Computed values

Formula; Space group; Case; Functional; Remark; Result; experiment
In3Mg; Pm-3m; -; HSE06; -; D(E) averaged from about 0.2 eV below to about 0.2 eV above E_F 0.331 states/eV per atom; -
Nb5Pb; Cmmm; -; PBEsol; -; cell volume per atom 18 A^3/atom; -
BaGa2Ni; Cmcm; under +2.25% shear between [001] and [010]; r2SCAN; -; "⟨d_NN⟩ 2.639 angstrom; d_min(Ni–first shell) 2.449 angstrom; distance from Ni to its farthest first-shell neighbor 2.492 angstrom"; -
alpha-lead(II) oxide; P4/nmm; +1% axial strain in the [100] direction; vdW-DF3-opt2; -; calculated E_g 1.2 eV; unstrained PbO (tetragonal alpha-PbO, P4/nmm): band gap 1.9 eV (optical measurement)
CoOF; P41212; spins parallel; HSE06; -; magnetization M 0.7 μB per atom; -
C8H4Cl2N2; C2/c; at 8 GPa; PET-MAD-S 1.6+D3(BJ) (machine-learned potential); -; lowest optical-branch frequency at the BZ center (negative for an imaginary mode) 77.28 cm⁻¹; -
Bi2O10Te3; C2/c; -; r2SCAN; -; cell volume per atom 16 A^3/atom; -
Sc2IrAgAl4; Amm2; -0.5% biaxial strain in the (010) plane; r2SCAN; -; "lattice parameter a 6.770 angstrom; b 4.213 angstrom; lattice parameter c 9.772 angstrom; density 5.933 g cm⁻³; ⟨d_NN⟩ 2.596 angstrom; d_min(Sc–first shell) 2.737 angstrom"; -
HgPb4S5; R-3m; -; vdW-DF-cx; -; cell volume per atom 25 A^3/atom; -
Mo3Se7Te3Ti2; P3m1; -; rev-vdW-DF2; -; cell volume per atom 22 A^3/atom; -
CoNb5Zn4; P4/mmm; using the Hf5CoZn4 cell parameters; r2SCAN; -; "⟨d_NN⟩ 2.802 angstrom; mean first-shell distance at the Nb site 2.906 angstrom"; -
hafnium titanate; P-421m; -; HSE06; -; calculated minimum vertical band gap 4.028 eV; -
TaVPd; P4mm; at 4.5 GPa; PBEsol; -; D(E) averaged from about 0.2 eV below to about 0.2 eV above E_F 0.881 states/eV per atom; -
Mo2NO5Sr2; P4/mmm; -; MACE-MPA-0 (machine-learned potential); without LO-TO splitting; highest optical phonon frequency at Γ 506 cm⁻¹; -
Ag4Au3; I4/mmm; -; HSE12s; -; calculated E_g 0.0 eV; -
FeRhSn2Sr2; P-4m2; -; PBEsol+DMFT; not the ground state; "largest screened d-shell local moment in the paramagnetic phase 1.786 μ_B; largest instantaneous d-shell magnetic moment 2.311 μ_B; mass enhancement factor 2.455"; -
C7Si5Ti2; R3m; -; PET-OMat-S (machine-learned potential); -; E_f -0.2 eV per atom; -
EuAgSF; P4/nmm; -; HSE06; -; magnetization M 1.8 μB per atom; -
MgS6Sc2Si; R-3; -; SevenNet-0 (machine-learned potential); -; cell volume per atom 20 A^3/atom; -
W2VSe4Te2; P3m1; -; LDA; -; "D(E) averaged from about 0.2 eV below to about 0.2 eV above E_F 0.434 states/eV per atom; spin polarisation near the Fermi level -2.66 %; largest local spin magnetic moment μ_spin 0.378 μ_B"; -
C6H6INO; P21; under 0.5 GPa; r2SCAN+rVV10+SOC; -; directionally averaged hole effective mass (harmonic mean) 1.665 m₀; -
Pt2Sn4Zn; R-3m; -; PET-OMAD-S (machine-learned potential); -; lowest optical-branch frequency at the BZ center (negative for an imaginary mode) 44.73 cm⁻¹; -
HfIrSn; F-43m; -; LDA; doubtful: it includes the strain energy of another functional's geometry; E_f -0.7 eV per atom; -
TaW2SnS8; P3m1; +3% uniaxial strain along [11-20]; r2SCAN+rVV10; -; D(E) averaged from about 0.4 eV below to about 0.4 eV above E_F 0.200 states/eV per atom; -
BaIrO6Rh; P312; under 4 GPa; HSE06; doubtful; calculated minimum vertical band gap 0.547 eV; -
YAuOS; Cmme; -; HSE06; -; cell volume per atom 18 A^3/atom; -
Ge2SrTe3; Immm; -; GW (G₀W₀@HSE06); -; calculated E_g 1.0 eV; -
Ni2Se3; R-3; -; r2SCAN; -; D(E) averaged from about 0.2 eV below to about 0.2 eV above E_F 0.574 states/eV per atom; -
Li5BiO5; C2/m; -; r2SCAN; -; calculated E_g 2.1 eV; -
AlCuMg2S4; I-42m; -; PBEsol; -; E_f -1.1 eV per atom; -
Al4Si2SeS; I-42m; -; PBE0; -; calculated E_g 1.8 eV; -
Al2CoCu3Hf2; P3m1; +0.8% axial strain in the [11-20] direction; GAM; -; "D(E) averaged from about 0.2 eV below to about 0.2 eV above E_F 0.583 states/eV per atom; strain-induced change in total energy 0.520 meV/atom; uniaxial tensile stress (negative in compression) 1.519 GPa"; -